- TiWO<sub>5</sub> (Pm): DFT (PBEsol) Ti-site bond length averaged over the 5 nearest neighbours 1.935 Å
- GeSiO4 (Cmmm), +1.5% uniaxial strain along [100]: MACE-MPA-0 (machine-learned potential) energy difference ΔE with respect to the unstrained lattice 2.689 meV per atom, σ (uniaxial, tension positive) 6.391 GPa
- B2 MnPd (Pm-3m): WC (remark: not the ground state) magnetization M 2.2 μB/atom
- GeSn<sub>2</sub>S<sub>3</sub>Se<sub>3</sub> (Cm), on the lattice of ZrSn2S3Se3: optB88-vdW calculated energy gap 0.4 eV
- YBaCuCrO<sub>5</sub> (P4mm): DFT (PBEsol) calculated density 6.280 g/cm^3, mean NN distance 2.048 Å, a-axis lattice constant 3.855 Å, lattice parameter c 7.505 Å, Cr-site bond length averaged over the 5 nearest neighbours 1.927 Å
- MgLa6Al (P4/mmm): PW91 density of states within about 0.2 eV of the Fermi energy 1.287 states/eV per atom
- ordered In<sub>0.5</sub>Ga<sub>0.5</sub>N (P3m1), -1.5% uniaxial strain along [11-20], other dimensions held: GW (G₀W₀@PBE) calculated minimum direct band gap 0.881 eV; vs observed: In0.5Ga0.5N (alloy, wurtzite, P63mc): band gap = 1.75 eV (film, 295 K, optical absorption)
- ordered Ge<sub>0.75</sub>Si<sub>0.25</sub>O<sub>2</sub> (C2/m), -1% uniaxial strain along [001]: PET-OMAD-S (machine-learned potential) volume 9 Å^3/atom
- ordered GeS<sub>0.5</sub>Se<sub>0.5</sub> (Pmn2<sub>1</sub>), -1.5% biaxial strain in the (010) plane, other dimensions held: rev-vdW-DF2 calculated energy gap 0.4 eV; vs observed: unstrained GeS0.5Se0.5 (alloy, Pnma): band gap = 1.38 eV (polarised absorption and photoreflectance)
- CsTlPb<sub>2</sub>F<sub>6</sub> (R3): DFT (PBE) a-axis lattice constant 6.897 Å, lattice parameter c 16.41 Å, calculated density 6.380 g/cm^3, mean NN distance 2.508 Å, smallest first-neighbour distance of cesium 3.045 Å, largest Cs–ligand distance in the first coordination shell 3.193 Å
- 2H-WSe2 (P63/mmc): DFT-LDA hole effective mass (harmonic mean over directions) 0.897 m_e; vs observed: WSe2 (2H (Bernal-stacked) bilayer, P63/mmc): hole mass = 0.38 m_e (few layers, 2 layers, scanning SET compressibility)
- Cu<sub>6</sub>PtGa (P4/mmm), -1% biaxial strain in the (110) plane: DFT (PBE) a-axis lattice constant 3.761 Å, lattice parameter c 7.247 Å, calculated density 10.47 g/cm^3, mean NN distance 2.602 Å, smallest first-neighbour distance of platinum 2.629 Å, largest Pt–ligand distance in the first coordination shell 2.687 Å
- SrLaGaO<sub>4</sub> (I4mm): DFT (PBEsol) static relative permittivity 32; vs observed: SrLaGaO4 (alloy, I4/mmm): static permittivity = 22 (microwave)
- Ta<sub>2</sub>O<sub>5</sub> (I4/mmm): rSCAN (remark: doubtful: it includes the strain energy of another functional's geometry) energy per atom referenced to the Cm structure 112.9 meV per atom
- ordered Hg<sub>0.5</sub>Zn<sub>0.5</sub>Se (P3m1), +1.5% shear strain between [11-20] and [1-100]: DFT (PBE) calculated energy gap 0.0 eV
- TiNbRu<sub>4</sub> (F-43m), on the lattice of TiNbCo4: DFT-LDA mean NN distance 2.438 Å, Ru-site bond length averaged over the 6 nearest neighbours 2.309 Å